Simulation summary

high-temperature hexagonal barium monoaluminate, aluminum-site lead, 8.33% Pb by HSE06 → calculated widest gap near the Fermi level 2.374 eV, calculated gap between filled and empty levels 1.550 eV, net spin moment of the cell 1 μB, largest spin moment on one atom 0.194 μB [measured: BaAl2O4 (P63): optical gap 6.5 eV (roughly, at 10 K, by ultraviolet excitation spectroscopy, on a powder)]
gallium(III) arsenide [P4_2/mnm] by HSE06 → calculated widest gap near the Fermi level 1.329 eV, calculated gap between filled and empty levels 1.329 eV [measured: GaAs (zincblende, F-43m): band gap 1.42 eV (298 K)]
AuCaGeY(110) [F-43m], 5.0 Å film by PET-OMAD-S (machine-learned potential) → surface energy 0.72 J/m²
In7Sn2 [P-31m], neutral indium interstitial, 27-atom cell by LDA → density of states within about 0.4 eV of the Fermi level 0.475 states/eV per atom
dizirconium silicide [I4/mcm], silicon-site ruthenium, 1 in 8 by PET-MAD-S 1.6 (machine-learned potential) → substitution energy 1.93 eV
Al2Fe9Ga [P-3m1] by HSE03 → net moment 2.10 μB per atom
aluminium carbide [C2/m] by PBEsol (remark: doubtful: it relaxed to a cell whose proportions differ from the given one's by over 8%) → onset of strong absorption (10 per μm) 3.252 eV, reflectance at 589 nm 27.00 %, refractive index at 589 nm 3.163, extinction coefficient at 589 nm 0.011, refractive index at 193 nm 2.379, extinction coefficient at 193 nm 2.016 [measured: Al4C3 (phase not stated): refractive index 2.7 (at 589 nm, hexagonal)]
B1 aluminum nitride, aluminum-site chromium, 1 in 27 by r²SCAN+rVV10 → net spin moment of the cell 3 μB, largest spin moment on one atom 2.527 μB